r2SCAN+U gives TiWO5 (Pnma) a magnetic moment of 0.0 μB/atom.
r2SCAN+rVV10 predicts that a BaNi2Ge2(105) slab (I4/mmm) (spin-paired calculation) has a surface energy of 1.0 J/m2.
r²SCAN predicts that AcNiAl (P4/nmm) has a density of 7.26 g/cm³, a cohesive energy of 4.33 eV/atom and a states at Fermi level of 0.727 per eV per atom.
r²SCAN predicts that a Sc4Ru7As6(321) slab (Im-3m) has a surface energy of 1.8 J/m2.
r²SCAN gives Co3Ga7 (Im-3m) a largest atomic moment of 1.12 μB, a magnetisation of 0.00 T, a size of the spin polarisation at Fermi level of 0.00 % and a lead of parallel spins over the best other order of -17 meV per magnetic atom.
r²SCAN gives SrLa2NiS2 (Cmcm) a volume of 26 Å³/atom.
r²SCAN predicts that Hf2Zr2Tl3B3 (P3m1) has a volume of 18 Å³/atom.
r²SCAN predicts that interstitial H in Sr6La6RhPd24Zn8 (Pm-3m) has a binding energy of one added H atom of 0.70 eV, a volume that one added H atom takes up of -5.0 Å³ and a change of the cell's net moment with one H atom added of 0.00 μB.
r2SCAN+rVV10 predicts that a GdIn7Se20(100) slab (P2_1) has a surface energy of 0.3 J/m2.
r²SCAN gives the (001) surface of Mg2Pt4As (P4/mmm) a surface energy of 0.5 J/m2.
the study of doping limits (r2SCAN+rVV10, against HSE06's band edges) gives SrCaSi (P4/nmm) a n-type doping limit below the conduction-band bottom of -0.71 eV.
r²SCAN predicts that KNi4P3 (P4/mmm) has a mean surface energy of the equilibrium shape of 0.71 J/m², a share of the equilibrium shape on its main form of face of 45 %, a flatness of the equilibrium shape of 2.4, an elongation of the equilibrium shape of 1, a sphericity of the equilibrium shape of 0.83 and a formation energy of a 5 nm particle of -0.441 eV per atom.
HSE predicts that K2PbHgTe4 (I-42m) (remark: without spin-orbit coupling) has a calculated band gap of 0.1 eV.
Experimentally, Ni0.5Pt0.5 (alloy, Fm-3m) has an ordered moment of 0.28 μB (for Ni, magnetic diffuse neutron scattering). Experimentally, NiPt (disordered, Fm-3m) has a saturation moment per atom of 0.25 μB (disordered, vibrating sample magnetometer). r²SCAN predicts that NiPt (P3m1) has a largest atomic moment of 1.11 μB, a magnetisation of 0.00 T, a size of the spin polarisation at Fermi level of 0.00 % and a lead of parallel spins over the best other order of -9 meV per magnetic atom.
r2SCAN+rVV10 predicts that BaLuGaO2Se2 (P2_1/c) has a magnetic moment of 0.0 μB/atom.
r²SCAN gives Sc15Zr21B4C36 (P4mm) a density of 5.24 g/cm³, an energy above competing phases of 38 meV/atom, a cohesive energy of 7.11 eV/atom and a states at Fermi level of 0.18 per eV per atom.